Q: What does PBEsol give for Li2Si3O7 (Pbcm) (+1.6% uniaxial strain along [100])?
A: The energy relative to the unstrained structure is 0.789 meV/atom and the uniaxial stress (tension positive) is 1.317 GPa.

Task: estimate the r²SCAN result for LuNiP2 (#129).
Answer: calculated E_gap 0.00 eV

Q: What does HSE06 give for Ga2Al2NP3 (#156) (+1.5% uniaxial deformation along [0001])?
A: The mean ε_trans is -0.216 %.

Task: estimate the HSE06 result for Sn3PtS3Se5 (P3m1).
Answer: calculated E_gap 0.93 eV

Task: estimate the SevenNet-0 (machine-learned potential) result for yttrium tantalate (#115) (under an applied pressure of 2.5 GPa).
Answer: lowest zone-center optical phonon frequency (negative if imaginary) -117.6 cm⁻¹

Task: estimate the LDA result for Mg3Cu3Bi4 (P-43m) (remark: doubtful).
Answer: density of states within about 0.2 eV of the Fermi energy 0.362 states/eV per atom

Task: estimate the TASK result for BaSF (#12).
Answer: calculated E_gap 3.33 eV
When it is measured, the band gap is 2.7 eV (optical reflectance).

Q: What does EAM (force field) give for Ti5CuNi2 (#131)?
A: The volume per atom is 15.3 Å3/atom.